Calculated properties

A thin (010)-oriented layer of HfO₂ (about 8 Å thick) was studied in DFT-PBE, where its conduction band minimum below the vacuum level equals 1.84 eV.
MgZn₃Cd₂O₆ [Cm] was studied in SevenNet-0 (machine-learned potential), where its G_VRH equals 31.69 GPa, its Hill-averaged Young's modulus equals 87.08 GPa, its highest Gamma-point phonon wavenumber of the calculated cell equals 522.5 cm^-1, its ΔE_mix vs. Cm MgZn₅O₆ and Cm MgCd₅O₆ equals 7.845 meV atom⁻¹, its Hill-averaged Poisson ratio equals 0.374 and its speed of sound (longitudinal, polycrystalline) equals 5.375 km s⁻¹.
Neutral interstitial O (Oᵢ) in stishovite (SiO₂) (24-atom cell) was studied in HSE06@PBE, where its calculated maximum bandgap in the neighbourhood of the Fermi energy equals 7.911 eV and its calculated energy gap between occupied and unoccupied states equals 7.911 eV. Experiment gives undoped SiO2 (P42/mnm) an optical gap of 8.75 eV (single crystal, 290 K, optical absorption threshold).
Within PBE+D3, a F-on-O substitution (F_O) (2-fold site) in Al₂H₃P₃O₉ [P6₃/m] (1 in 18) is found to have a calculated maximum bandgap in the neighbourhood of the Fermi energy of 2.797 eV and a calculated energy gap between occupied and unoccupied states of 1.542 eV.
A N-on-O substitution (N_O) (site 2 of 2) in ScCu₂InO₄ [P3̄m1] (25% N) was studied in DFT (r2SCAN) (remark: doubtful: the cell isn't fully relaxed), where its calculated maximum bandgap in the neighbourhood of the Fermi energy equals 0.798 eV and its calculated energy gap between occupied and unoccupied states equals 0.000 eV.
Within PBE0@PBE, a 2D form of Bi₂Te₃ [R3̄m] (2 layers) is found to have an IP of 5.36 eV. When Bi2Te3 (R-3m) is measured, the ionisation energy is 5.3 eV (photoemission threshold).
Within MACE-MPA-0+D3(BJ) (machine-learned potential), the (110) surface plane of TiSnS₄ [Imma] (5.1 Å film) is found to have a surface energy of 0.55 J/m².
Within DFT-PBE, Li6VCl8 [Fm-3m] is found to have a maximum local spin moment of 2.529 μB.
ordered Na₀.₅Li₀.₅Si₂N₃ [Cm] was studied in PET-MAD-S 1.6 (machine-learned potential), where its G_VRH equals 121.9 GPa, its Hill-averaged Young's modulus equals 296.4 GPa, its highest Gamma-point phonon wavenumber of the calculated cell equals 1134 cm^-1, its ΔE_mix vs. Cmc21 NaSi₂N₃ and Cmc21 LiSi₂N₃ equals 11.27 meV atom⁻¹, its Hill-averaged Poisson ratio equals 0.216 and its speed of sound (longitudinal, polycrystalline) equals 10.45 km s⁻¹.
Within DFT (r2SCAN), the (0001) surface plane of Li₂AgGe [R3̄m] (14.4 Å film) is found to have a DOS at the Fermi level of 0.142 states/eV per atom.
Within DFT (LDA), CrSiTe₃ [R3̄] is found to have a calculated VBM–CBM gap of 0.25 eV. When it is measured, the band gap is 0.4 eV (layered rhombohedral R-3, single crystal, 300 K, UV-visible absorption).
Within PBE+D3, the (110) surface plane of NaS₂ [I4̄2d] (10.3 Å film) (remark: doubtful: it includes the strain energy of another functional's geometry) is found to have a surface energy of 0.43 J/m².
A N-on-C substitution (N_C) in LaB₅C [P4mm] (1 in 4) was studied in DFT-PBE, where its density of states N(E) averaged over approximately EF ± 0.4 eV equals 0.273 states/eV per atom.
Within DFT (r2SCAN), MgSnSiO₅ [Amm2] is found to have a crystal density of 4.693 g/cm³, an average nearest-neighbor distance of 1.862 Å, a unit-cell edge length a of 9.824 Å, a cell length b of 3.707 Å, a cell length c of 9.758 Å and an average distance d_avg from Si to the 6 nearest atoms of 1.848 Å.
A 2D form of VAsO₅ [P1̄] (2 layers) was studied in MACE-MPA-0+D3(BJ) (machine-learned potential), where its cleaving energy equals -0.05 J/m².
The (101̄0) surface plane of 6H-ZnS (7.7 Å film) was studied in HSE06@PBE, where its calculated smallest direct gap equals 2.064 eV. Experimentally, bulk ZnS (6H, P63mc) has a band gap of 3.84 eV.